trigonal HfZrTiO$_6$ [P3m1] by DFT-r2SCAN -> average volume per atom 10 Å^3/atom
rhombohedral Zn$_6$AlSb [R$\bar{3}$m] by PET-OMAD-S (machine-learned potential) -> frequency of the lowest Γ-point optical mode (negative values denote imaginary frequencies) -31.47 cm⁻¹
monoclinic RuPdSi$_2$ [P2$_1$] by DFT-r2SCAN (remark: doubtful: it includes the strain energy of another functional's geometry) -> E$_{form}$ -0.6 eV/atom
tetragonal Ba$_2$PbTiO$_6$ [P4mm] by DFT-PBE -> E$_{form}$ -2.4 eV/atom
trigonal YLuO$_3$ [P3m1] by DFT-PBE -> E$_{form}$ -3.6 eV/atom
InGa3O6 [Cm] by HSE06@PBE -> calculated energy gap 3.2 eV; vs measured: In0.5Ga1.5O3 (alloy, monoclinic beta-Ga2O3 type (dominant), C2/m): band gap = 4.55 eV (film)
orthorhombic BiSbN$_2$Cl$_2$ [Cmmm] by SevenNet-l3i5 (machine-learned potential) -> E$_{form}$ 0.1 eV/atom
orthorhombic FeNiSSe [Pmm2], ε$_{biax}$ = +1% in the (001) plane by rev-vdW-DF2 -> distance from iron to the furthest atom in its first coordination sphere 2.629 angstrom, out-of-plane strain ε$_⊥$ for the (001) orientation -0.994 %